Formula, Space group, Case, Functional, Result, experiment
Al₂SnO₅, No. 15, -, r2SCAN+rVV10, V/N 9.9 Å^3/atom, -
Zr₆P₂O, No. 12, -, r2SCAN, ρ 6.49 g/cc; formation energy with respect to competing phases 24 meV per atom; atomisation energy per atom 6.30 eV per atom; DOS at the Fermi level 0.53 per eV per atom, -
Y₂In, No. 194, (21-30) facet, PBEsol, E_surf 1.12 J m-2, -
TlCuHf2Se5, Cmcm, -, r2SCAN+rVV10, magnetization M 0.00 Bohr magnetons per atom, -
MnPt6Zn5, Cmmm, (100) surface, r2SCAN, E_surf 1.81 J m-2, -
ZrCoP, No. 62, -, r2SCAN+rVV10, V/N 13.7 Å^3/atom, -
Rb3BP2, C2/c, (11-1) surface, r2SCAN+rVV10, ionization potential 2.97 eV, -
ordered Cd₀.₂Zn₀.₈Se, No. 82, -, r2SCAN, calculated electronic band gap 1.64 eV, "Cd0.2Zn0.8Se (alloy, zincblende, F-43m): band gap = 2.37 eV (film, 300 K, spectroscopic ellipsometry)"
Ca₂Bi₂Te₅, No. 164, -, r2SCAN+rVV10, magnetization M 0.00 Bohr magnetons per atom, -
HePd₂₈Au₂₀, No. 123, treated as non-magnetic, r2SCAN, heat of formation -0.01 eV per atom, -
Sc26HfN27, Fm-3m, no spin, r2SCAN, ρ 4.67 g/cc; atomisation energy per atom 6.64 eV per atom; DOS at the Fermi level 0.059 per eV per atom, -
ordered Ba₀.₁₂₅Ca₀.₈₇₅Zn₃O₄, No. 1, treated as non-magnetic, B3LYP, calculated electronic band gap 3.19 eV, -
tetradymite-type Bi₂Te₂Se, -, -, r2SCAN+D4, V/N 33.4 Å^3/atom, -
Sr24CeHf5O36, P-3, -, r2SCAN0, V/N 15.7 Å^3/atom, -
Hf₂PtCu, No. 11, -, r2SCAN, average energy of a set of vacancies 1.96 eV, -
α-SrSiO₃, -, (100) facet, r2SCAN, E_surf 0.88 J m-2, -